Calculated properties

| compound | symmetry | system | theory | remark | result | experimental value |
|---|---|---|---|---|---|---|
| ZrAu2Al (110) | Fm-3m | 7.0 Å thick layer | SevenNet-l3i5 (machine-learned potential) | - | surface energy 1.03 J/m² | - |
| Sn2Ge2AsO7 | Cm | far pair | MS1 | doubtful: it includes the strain energy of another functional's geometry | interaction energy of the pair (negative for attraction) -1.567 eV | - |
| BiGaSe3 | P21/m | - | GGA-PBEsol | - | lattice constant a 7.671 Å; lattice constant b 3.901 Å; lattice constant c 10.03 Å; density 5.710 g/cm³; mean distance to the nearest neighbour 2.560 Å; β of the conventional cell 92.74 ° | - |
| Au2SnSb | R3m | - | MS-B86bl | doubtful: it includes the strain energy of another functional's geometry | formation energy -0.11 eV per atom | - |
| Pd5Zn2Si | Pbam | - | GGA-PBEsol | without LO-TO splitting | highest zone-center phonon frequency 353 cm⁻¹ | - |
| Ga6P5Sb (010) | Cm | 17.6 Å thick layer | HSE06 | - | mean distance to the nearest neighbour 2.328 Å; distance between the film's outermost nuclei 16.25 Å; shortest distance between two atoms 2.213 Å | - |
| Y4Ag4SeS3Te4 | Cm | - | MACE-MPA-0 (machine-learned potential) | - | volume 26.6 Å³ per atom | - |
| Co2S25 | P1 | pair in the far arrangement | DD-PBE0 | - | theoretical widest gap near the Fermi level 0.679 eV; theoretical gap between filled and empty levels 0.679 eV; net spin moment of the cell 2 μB; largest spin moment on one atom 1.598 μB | - |
| HfZr2S3Se3 | R3 | two-dimensional (2D) nanosheet, 1-layer slab | LDA | doubtful: it includes the strain energy of another functional's geometry | formation energy -1.53 eV per atom | - |
| BaPd5Au7 | C2 | neutral Au-site vacancy (V(Au)) (next to 7 Au, 1 Ba and 6 Pd), 26-atom cell, μ_i = μ_i(pure element) | r²SCAN | - | formation energy 1.01 eV | - |
| NbCoP | P-62m | - | r²SCAN | - | density of states within about 0.2 eV of the Fermi level 0.699 states/eV per atom | - |
| ScCo4Sb2 (100) | P42/mnm | 7.3 Å thick layer | r²SCAN | - | work function 4.43 eV | - |
| CdHg2Te3 | Pmm2 | substitutional I impurity at the Te site (I(Te)) (site 2 of 4), sublattice concentration 1/12 | SCAN+rVV10 | doubtful | substitution energy -0.08 eV | - |
| SrMg2Zn2 (100) | I4/mmm | 11.0 Å thick layer | optB88-vdW | - | work function 3.44 eV | - |
| Ag5Al3 | C2/m | - | HSE06 | doubtful: it includes the strain energy of another functional's geometry | formation energy -0.05 eV per atom | - |
| Sr4Zn2AlSi5 | P-6m2 | neutral native Sr interstitial (Sr(i)), supercell size: 36 atoms | r²SCAN | - | largest shift of a host atom 0.713 Å | - |
| VTe5 | - | two-dimensional (2D) nanosheet | HSE06 | - | density of states within about 0.4 eV of the Fermi level 0.237 states/eV per atom; spin polarisation near the Fermi level 53.55 %; largest spin moment on one atom 1.818 μB | - |
| TiTa2NbC4 (110) | P4/mmm | 11.0 Å thick layer | GGA-PBEsol | - | surface energy 1.83 J/m² | - |
| ordered SnS0.5Se1.5 | P2/m | two-dimensional (2D) nanosheet, layer count 2 | HSE06 | - | electron affinity 5.03 eV | - |
| Pt2Al3 | P-3m1 | substitutional Ir impurity at the Al site (Ir(Al)) (11-fold site), sublattice concentration 1/27 | mBEEF | - | substitution energy 2.85 eV | - |
| AgAlS2 | P3m1 | Se substituting for S (4-fold site), 5.56% Se | r²SCAN0 | - | theoretical widest gap near the Fermi level 3.792 eV; theoretical gap between filled and empty levels 3.792 eV | undoped AgAlS2 (I-42d): band gap 3.13 eV (single crystal, room-temperature gap) |
| HfSeTe | P21/m | two-dimensional (2D) nanosheet, 1-layer slab | LDA | - | work function 5.10 eV | - |
| Mn2Fe3Co2 (110) | C2/m | 7.6 Å thick layer | GGA-PBEsol | - | surface energy 3.08 J/m² | - |
| Y2Rh3GaGe4 | P-4m2 | substitutional In impurity at the Ga site (In(Ga)), sublattice concentration 1/4 | r²SCAN+rVV10+SOC | - | density of states within about 0.4 eV of the Fermi level 0.434 states/eV per atom | - |
| BaRu2O6 | Pbam | - | r²SCAN | - | formation energy -1.55 eV per atom | - |
| SrTiF6 | - | (110) film, about 9 Å thick (on the ordered crystal's own axes), with H for the outermost F | HSE06 | - | theoretical smallest direct gap 0.970 eV; largest spin moment on one atom 0.000 μB | - |
| MgAlB4 | P6/mmm | (11-20) surface, 6.1 Å film | TASK | - | work function 4.38 eV | - |
| ordered BaMg0.75Zn0.25Ge | Imm2 | - | r²SCAN+D3(BJ)-ATM | doubtful: it includes the strain energy of another functional's geometry | energy of mixing from BaZnGe and BaMgGe in the P63/mmc structure 11.28 meV/atom | - |
| Mg3Au12In | P4/mmm | neutral Mg vacancy (site 2 of 2), 32-atom cell, from the pure elements | r²SCAN+rVV10 | - | formation energy 1.84 eV | - |
| Ti2Fe3Pt4 | C2/m | (001) surface, 15.3 Å film | GGA-PBEsol | - | theoretical band gap 0.00 eV | - |
| RuRhPt6 | P4/mmm | neutral C interstitial, 32-atom cell, from the pure elements | GGA-PBEsol | doubtful | formation energy 1.61 eV | - |
| Pb3Zr2SnO9 | Cm | - | LAK | - | mean electron effective mass 0.38 electron masses | - |